{"compound": "MoCu3S4", "space_group": "Ima2", "method": "PBEsol", "formation energy from the elements [eV atom⁻¹]": -0.27}
{"compound": "Ba1 Ge1 Ir1 O6", "space_group": "P312", "method": "r2SCAN", "remark": "doubtful: the average over energy may be far from the value at the Fermi level itself, and can even change the other way", "density of electronic states g(E) within roughly 0.2 eV on either side of the Fermi level [states/eV per atom]": 0.180}
{"compound": "H2 I4 K1 Rb1", "space_group": "I422", "method": "HSE06", "calculated energy band gap [eV]": 4.69}
{"compound": "Ag1 Ga1 O8 S1 Se1", "space_group": "C2/m", "system": "C2/m atomic arrangement with 100% mixed pairs", "method": "PBEsol", "optical absorption threshold at 10 per micron [eV]": 4.008, "reflectance at 589 nm [%]": 12.22, "n at 589 nm": 2.068, "extinction coefficient at 589 nm": 0.103, "n at 193 nm": 1.983, "extinction coefficient at 193 nm": 0.546}
{"compound": "Mg2 Pb1 Se2 Te1", "space_group": "Cmc21", "method": "PBEsol", "formation energy from the elements [eV atom⁻¹]": -0.83}
{"compound": "Ba1 Mo1 Se4", "space_group": "I41/a", "method": "LAK", "remark": "doubtful: it includes the strain energy of another functional's geometry", "formation energy from the elements [eV atom⁻¹]": -0.98}
{"compound": "Ca1 F6 Ni1", "space_group": "R-3", "method": "HSE06", "C33 [GPa]": 58.83, "C44 [GPa]": 33.51, "isotropic aggregate VP [km/s]": 3.687, "polycrystalline shear wave velocity [km/s]": 2.400, "Debye characteristic temperature from elastic data [K]": 328.3}
{"compound": "Co6 Fe1 Pd1", "space_group": "Pmm2", "method": "LDA", "net magnetic moment μ [μB per atom]": 1.55}
{"compound": "Fe3Co3Ni", "space_group": "I4mm", "system": "+2.4% biaxial strain in the (110) plane", "method": "PBEsol", "density of electronic states g(E) within roughly 0.2 eV on either side of the Fermi level [states/eV per atom]": 0.950, "spin polarization around the Fermi energy [%]": -48.30, "largest single-site spin moment (m_max) [μ_B]": 2.498, "ΔE vs. the undeformed cell [meV per atom]": 5.144, "half-trace of the in-plane stress tensor (compression negative) [GPa]": 2.859}
{"compound": "Pd1 Te2", "space_group": "P-3m1", "system": "sheared by +1.5% between the [0001] and [1-100] axes", "method": "r2SCAN+SOC", "density of electronic states g(E) within roughly 0.2 eV on either side of the Fermi level [states/eV per atom]": 0.474, "average Fermi velocity [10⁵ m/s]": 5.920, "ΔE vs. the undeformed cell [meV per atom]": 0.168, "shear stress τ [GPa]": 0.153}
{"compound": "MoP2", "space_group": "Cmc21", "experiment": "bulk modulus = 238 GPa (equation-of-state fit to compression data)", "method": "HSE06", "bulk modulus [GPa]": 196}
{"compound": "Bi2RuFeO6", "space_group": "Cm", "method": "MACE-MPA-0 (machine-learned potential)", "remark": "without LO-TO splitting", "top zone-centre optical mode [cm^-1]": 549}